{"compound": "trigonal Co4Ni3Al7", "space_group": "P3m1", "method": "SevenNet-l3i5 (machine-learned potential)", "wavenumber of the lowest-lying optical phonon at the Brillouin zone centre (negative if imaginary) [cm-1]": 31.09}
{"compound": "trigonal Al3SbAs2", "space_group": "P3m1", "method": "PBE", "bulk modulus K [GPa]": 60}
{"compound": "tetragonal Sr2ZrTiO6", "space_group": "P4/mmm", "method": "PBE", "ΔH_f [eV/atom]": -3.19}
{"compound": "epsilon-Fe", "system": "-1.5% uniaxial deformation along [11-20]", "method": "EAM (force field)", "wavenumber of the lowest-lying optical phonon at the Brillouin zone centre (negative if imaginary) [cm-1]": 77.77}
{"compound": "CsPbI3", "space_group": "P4/mbm", "method": "HSE06+D3(BJ)", "calculated E_g [eV]": 2.13}
{"compound": "monoclinic ordered Zr0.25Ti0.75O2", "space_group": "P2/m", "system": "-2% biaxial strain parallel to (010)", "method": "r²SCAN", "maximum first-shell bond length around oxygen [angstrom]": 2.081, "perpendicular strain ε_⊥ along the (010) normal [%]": 1.467}
{"compound": "rhombohedral TiSiC2", "space_group": "R3m", "method": "PBEsol", "V/N [Å^3/atom]": 11.6}
{"compound": "trigonal In3GaSe3S", "space_group": "P3m1", "system": "under 4 GPa", "method": "PBE+D3(BJ)", "wavenumber of the lowest-lying optical phonon at the Brillouin zone centre (negative if imaginary) [cm-1]": 31.02}
{"compound": "B2 CsBr", "system": "under 6 GPa", "method": "PET-MAD-S 1.6 (machine-learned potential)", "remark": "without LO-TO splitting", "top zone-centre optical mode [cm-1]": 120, "observed": "CsBr (Pm-3m) at ambient pressure: highest zone-centre phonon = 76.39 cm⁻¹ (measured phonon dispersion)"}
{"compound": "hexagonal VAl2", "space_group": "P6/mmm", "method": "MACE-MPA-0 (machine-learned potential)", "remark": "without LO-TO splitting", "top zone-centre optical mode [cm-1]": 379}
{"compound": "tetragonal Ca2ZrSnO6", "space_group": "P4/mmm", "system": "under 10 GPa", "method": "PBE", "unit-cell parameter a [angstrom]": 4.025, "c-axis length [angstrom]": 7.990, "density [g/cc]": 4.953, "avg. NN distance r_NN [angstrom]": 2.161, "shortest Sn–X distance (X in the first shell) [angstrom]": 1.975, "maximum first-shell bond length around tin [angstrom]": 2.012}
{"compound": "trigonal Ga2AlP2As", "space_group": "P3m1", "system": "+2% uniaxial deformation along [1-100]", "method": "GW (G0W0@PBE)", "calculated direct band gap [eV]": 2.149}